Computed values

Q: What does PBEsol+D3(BJ) give for Sr₅MgSe₄S₂ (space group No. 12) (remark: doubtful: it includes the strain energy of another functional's geometry)?
A: The ΔEf is -2.00 eV atom⁻¹.

Task: estimate the PET-OMat-S (machine-learned potential) result for SnAgSb (space group P4/nmm).
Answer: elastic stiffness c11 56.75 GPa, elastic stiffness c12 35.31 GPa, elastic stiffness c13 42.57 GPa, elastic stiffness c33 64.79 GPa and elastic stiffness c44 -3.93 GPa

Task: estimate the DFT-PBEsol result for ordered MgS₀.₅Se₀.₅ (space group No. 166).
Answer: mean atomic volume 18.8 A^3/atom

Task: estimate the DFT-PBEsol result for Cs2K2Na3LiTe4 (space group Fmm2).
Answer: mh* (harmonic average over directions) 0.892 m₀, modulus of rigidity (Hill average) 8.03 GPa, modulus of elasticity (Hill average) 20.85 GPa, maximum phonon frequency at Γ (simulation cell) 243.7 1/cm, enthalpy of mixing ΔH_mix from the P4mm end members CsKNa₂Te₂ and CsKLi₂Te₂ 9.276 meV atom⁻¹ and ν_VRH 0.298

Q: What does DFT-HSE06 give for spinel MgTi₂O₄ (uniaxial strain ∥ [001]: +2%)?
A: The lowest ω_opt(Γ) (< 0 if imaginary) is -84.84 1/cm.

Task: estimate the DFT-r2SCAN result for Ga₅N₃As₂ (space group No. 160).
Answer: ΔEf -0.23 eV atom⁻¹

Q: What does HSE06+BSE give for ordered Mg₀.₅Zn₀.₅O (space group No. 59) (biaxially strained by +0.75% in the (100) plane)?
A: The refractive index at λ = 589 nm from the Bethe–Salpeter equation is 1.978.

Task: estimate the DFT-HSE06 result for cubic Laves phase TaCr₂ (uniaxial strain ∥ [111]: +1%).
Answer: density of states within about 0.2 eV of the Fermi energy 0.527 states/eV per atom, strain-induced change in total energy 1.051 meV atom⁻¹ and tension-positive uniaxial stress 2.638 GPa

Task: estimate the DFT-r2SCAN result for ZrTiAg (space group No. 107).
Answer: cell length a 3.124 angstrom, cell length c 11.77 angstrom, mass per unit volume 7.138 g/cm3, mean nearest-neighbour distance 2.869 angstrom, minimum first-shell distance around Ti 2.825 angstrom and longest Ti–neighbour distance in the first coordination sphere 3.124 angstrom

Q: What does DFT-HSE06 give for CoGaS (space group No. 31) (in the IrGaS lattice) (remark: without LO-TO splitting)?
A: The highest-frequency Γ mode without LO–TO splitting is 397 1/cm.

Task: estimate the DFT-PBEsol result for ZrPd₂Hg (space group No. 69).
Answer: density of states within about 0.4 eV of the Fermi energy 0.713 states/eV per atom and maximum phonon frequency at Γ (simulation cell) 200.5 1/cm

Task: estimate the BEEF-vdW result for HfCo₃B (space group No. 221).
Answer: mean atomic volume 11.5 A^3/atom

Task: estimate the DFT-PBEsol result for ordered PbS₀.₅Se₀.₅ (space group No. 141) (external pressure of 3 GPa).
Answer: mean atomic volume 25.8 A^3/atom

Task: estimate the r²SCAN-L result for ScW2B6 (space group P6/mmm).
Answer: mean atomic volume 9.0 A^3/atom

In the lab, unstrained LaInO3 (Pnma) shows a volume of 13.97 Å³/atom (295 K, diffraction).
Q: What does AM05 give for orthorhombic LaInO3 (space group Pnma) (-2.25% uniaxial strain along [100])?
A: The mean atomic volume is 13.9 A^3/atom.

Task: estimate the MACE-MPA-0 (machine-learned potential) result for RhCu₄ (space group No. 87).
Answer: mean atomic volume 12.5 A^3/atom

Q: What does DFT-r2SCAN give for RhPt₅ (space group No. 12) (uniaxial strain ∥ [100]: +2.4%)?
A: The lowest ω_opt(Γ) (< 0 if imaginary) is 81.12 1/cm.

Q: What does HISS give for Sr₂N₂Cl (space group No. 15) (remark: doubtful: a missing or small moment may come from starting with too little spin, or none)?
A: The computed electronic band gap is 0.00 eV.

Q: What does MACE-MPA-0 (machine-learned potential) give for ordered In₀.₇₅Al₀.₂₅P₀.₇₅As₀.₂₅ (space group No. 8) (remark: without LO-TO splitting)?
A: The highest-frequency Γ mode without LO–TO splitting is 389 1/cm.

Task: estimate the DFT-r2SCAN result for Li₇TaO₆ (space group No. 146) (+2.4% equibiaxial strain in (0001), other strain components zero).
Answer: lowest ω_opt(Γ) (< 0 if imaginary) 169.3 1/cm, direction-averaged optical dielectric constant 3.218, polarization-averaged long-wavelength refractive index 1.794 and birefringence Δn (ne − no) 0.027

Q: What does GFN1-xTB (tight binding) give for TiSi₄C₅ (space group No. 156)?
A: The mean atomic volume is 11.3 A^3/atom.

Task: estimate the DFT-r2SCAN result for Sc₂SnSe (space group No. 166) (in the Sc₂GeSe lattice).
Answer: lowest ω_opt(Γ) (< 0 if imaginary) 154.4 1/cm

Q: What does DFT-HSE06 give for LaPt₄Al₃ (space group No. 166) (biaxially strained by +1.5% in the (11-20) plane) (remark: without LO-TO splitting)?
A: The highest-frequency Γ mode without LO–TO splitting is 347 1/cm.

Q: What does PET-MAD-S 1.6 (machine-learned potential) give for SrAlLaIn (space group No. 99)?
A: The modulus of rigidity (Hill average) is 21.41 GPa, the modulus of elasticity (Hill average) is 54.20 GPa, the elastic stiffness c11 is 50.30 GPa, the elastic stiffness c12 is 30.45 GPa, the elastic stiffness c13 is 32.21 GPa and the elastic stiffness c33 is 57.54 GPa.

Q: What does DFT-PBEsol give for MgCuAl (space group No. 74) (external pressure of 15 GPa)?
A: The computed electronic band gap is 0.00 eV.

Task: estimate the DFT-r2SCAN result for HfZnIn₂ (space group No. 123) (remark: without LO-TO splitting).
Answer: highest-frequency Γ mode without LO–TO splitting 178 1/cm

Q: What does DFT-PBEsol give for LiCu₃O₂ (space group No. 3)?
A: The CBM effective mass is 0.89 m₀.

Task: estimate the LAK result for ZrSi₄C₅ (space group No. 82) (remark: doubtful).
Answer: mh* (harmonic average over directions) 1.365 m₀

Q: What does TASK give for LiAgIn₂S₄ (space group No. 82)?
A: The mh* (harmonic average over directions) is 0.701 m₀.

Q: What does OFR2 give for MoSi2-type Au₂Al (space group No. 139) (uniaxial ε_[110] = +1.6%, ε⊥ = 0)?
A: The density of states within about 0.2 eV of the Fermi energy is 0.243 states/eV per atom, the average electron speed at the Fermi level is 11.57 10⁵ m/s, the strain-induced change in total energy is 2.333 meV atom⁻¹ and the tension-positive uniaxial stress is 2.783 GPa.

When CdS0.6Te0.4 (alloy) is measured, the optical gap is 1.54 eV (film, direct allowed transition, Tauc plot).
Task: estimate the HSEsol result for ordered CdS₀.₆Te₀.₄ (space group No. 44).
Answer: computed electronic band gap 0.98 eV

Q: What does r²SCAN+rVV10 give for Mg₃Mn₃Se₄Te₂ (space group No. 156) (remark: not the ground state)?
A: The ΔEf is -1.02 eV atom⁻¹.